Calculated properties

crystal, space group, system, method, remark, result, experiment
RhPdNb6, Pm-3, -, DFT (r2SCAN), -, volumetric mass density 9.280 g cm⁻³; mean nearest-neighbour distance 2.643 Å; length of lattice vector a 5.158 Å; mean Rh–neighbor distance (12 nearest neighbors) 2.880 Å; mean Pd–neighbor distance (12 nearest neighbors) 2.887 Å, -
B20 RuSi, -, -3% uniaxial deformation along [001], HISS, -, calculated bandgap energy 0.81 eV, unstrained RuSi (P213): band gap 0.26 eV (electrical transport)
ordered AlAs0.25Sb0.75, P3m1, -, PET-OMAD-S (machine-learned potential), -, incompressibility 54 GPa, -
Co2Zn2Si, P-3m1, -, WC, -, cell volume per atom 12.7 Å3/atom, -
ordered Hg0.25Zn0.75S0.75Te0.25, P3m1, -, DFT (r2SCAN), -, cell volume per atom 23.3 Å3/atom, -
SnSc2As, R-3m, -, LAK, doubtful: it includes the strain energy of another functional's geometry, E_f -0.89 eV/atom, -
CuSiP2, I-42d, -, DFT (r2SCAN), -, cell volume per atom 17.7 Å3/atom, -
CsNaTe, P-6m2, -, AM05, -, calculated bandgap energy 1.74 eV, -
Ga2AlP3Ge3S3, P31m, -, rVV10, -, E_f -0.43 eV/atom, -
ordered In0.25Ga0.25Al0.5N, Amm2, "-1.5% (001) biaxial strain, out-of-plane dimension fixed", DFT (r2SCAN), -, mean nearest-neighbour distance 1.909 Å; smallest first-neighbour distance of indium 2.075 Å; distance from indium to the furthest atom in its first coordination sphere 2.095 Å, -
Ti4N, Pm-3m, using the Zr4N cell parameters, hybrid DFT (HSE06), -, net spin moment 0.22 μB/atom, -
Ru3Nb2Y, P4/mmm, -, WC, -, DOS near EF (about ±0.4 eV) 0.838 states/eV per atom, -
Pd3Zr2Mg, P4/mmm, -, HISS, -, cell volume per atom 18.0 Å3/atom, -
BiSbF6, Amm2, -, EV93, doubtful, harmonic mean of the directional hole effective masses 2.538 m0, -
Al4N3P, Cm, -, hybrid DFT (HSE06), -, smallest first-neighbour distance of phosphorus 2.189 Å; distance from phosphorus to the furthest atom in its first coordination sphere 2.230 Å, -
MgCoRuTa, F-43m, -, DFT (LDA), -, E_f -0.26 eV/atom, -
γ-InSe, R3m, -, PBEsol on HSE06 bands+SOC, -, isotropically averaged electron mobility μe at 300 K 1034 cm² V⁻¹ s⁻¹; basal-plane electron mobility at 300 K 865.4 cm² V⁻¹ s⁻¹; c-axis electron mobility at 300 K 1371 cm² V⁻¹ s⁻¹; direction-averaged hole drift mobility at 300 K 126.1 cm² V⁻¹ s⁻¹; basal-plane μp at 300 K 40.73 cm² V⁻¹ s⁻¹; hole mobility along the c axis at 300 K 296.8 cm² V⁻¹ s⁻¹, "electron mobility 1390 cm²/(V s) (3.2e+14 carriers per cm³, in the basal plane, 295 K, Hall mobility, Hall effect); InSe (phase not stated): hole mobility 5 cm²/(V s)"
ordered In0.5Al0.5P0.5Sb0.5, Pmc21, -, DFT (r2SCAN), -, E_f -0.33 eV/atom, -
LiAu3Y4, P4/mmm, biaxially strained by -2.4% in the (001) plane, DFT (r2SCAN), -, DOS near EF (about ±0.2 eV) 0.578 states/eV per atom; E_strained − E_unstrained 10.57 meV/atom; mean in-plane stress σ∥ (positive = tensile) -3.013 GPa, -
RuNiAgAl2, I4mm, -, hybrid DFT (HSE06), doubtful: it includes the strain energy of another functional's geometry, E_f -0.53 eV/atom, -
TaPt3Zn2, P4/mmm, -, DFT-PBEsol, -, E_f -0.62 eV/atom, -
Zr3SiSe, Cmcm, +0.8% biaxial strain in the (001) plane, DFT (r2SCAN), -, length of lattice vector a 3.697 Å; unit-cell edge length b 12.54 Å; cell parameter along the c axis 9.049 Å; volumetric mass density 6.025 g cm⁻³; mean nearest-neighbour distance 2.643 Å; smallest first-neighbour distance of zirconium 2.526 Å, -
ZrMoN, P4/nmm, -, DFT (LDA), -, DOS near EF (about ±0.2 eV) 0.431 states/eV per atom, -
Ta3Ti2CN4, P-6m2, on the lattice of Ta3V2CN4, r2SCAN-L, -, DOS near EF (about ±0.2 eV) 0.334 states/eV per atom; spin polarization near the Fermi level 43.45 %; largest local spin magnetic moment μ_spin 0.482 μB, -